Crystal & Space group & System & Theory & V/N [Å³ per atom] & measured \\
\hline
cubic perovskite KZnF3 & Pm-3m, no. 221 & -2.4% uniaxial strain along [001] & MACE-MPA-0 (machine-learned potential) & 14.0 & unstrained KZnF3 (Pm-3m): volume 13.29 Å³/atom (diffraction) \\